Simulation summary

## CoIn2 (Fddd)
r²SCAN results
average volume per atom: 18.5 Å3/atom
measured: volume 18.46 Å³/atom (diffraction)

## K2NaSb (P63/mmc)
BEEF-vdW results
average volume per atom: 39.6 Å3/atom

## K2CuCl4 (I4/mmm)
r²SCAN results
average volume per atom: 29.2 Å3/atom

## ThSi2-type barium digermanide (I41/amd)
r²SCAN results
average volume per atom: 28.2 Å3/atom
measured: volume 27.93 Å³/atom (diffraction)

## LaRhIn (P-62m)
r²SCAN results
average volume per atom: 23.2 Å3/atom

## K4TiSiP4 (I222)
r²SCAN results
average volume per atom: 27.7 Å3/atom

## KMnCl3 (Imma)
r2SCAN+rVV10 results
average volume per atom: 24.1 Å3/atom

## RbLiO (P4/nmm)
r²SCAN results
average volume per atom: 15.6 Å3/atom
measured: RbLiO (Pnma): volume 17.11 Å³/atom (diffraction)

## Li2MgTiO4 (Imm2)
r2SCAN+U results
average volume per atom: 8.9 Å3/atom

## Na4FeO5 (P4/n)
r2SCAN+U results
average volume per atom: 12.1 Å3/atom

## Zr4Al11 (I4/mmm)
r²SCAN results
average volume per atom: 18.0 Å3/atom

## LiScCl3 (P-1)
r²SCAN results
average volume per atom: 22.2 Å3/atom

## SrZn2As2 (P-3m1)
r²SCAN results
average volume per atom: 22.4 Å3/atom

## Lu6FePb2 (P-62m)
r²SCAN results
average volume per atom: 25.9 Å3/atom

## Ta2S (P-3m1)
r2SCAN+rVV10 results
average volume per atom: 18.6 Å3/atom
measured: Ta2S (Pbcm): volume 17.35 Å³/atom (diffraction)

## Pa2CdAs4 (I-42d)
r2SCAN+rVV10 results
average volume per atom: 22.5 Å3/atom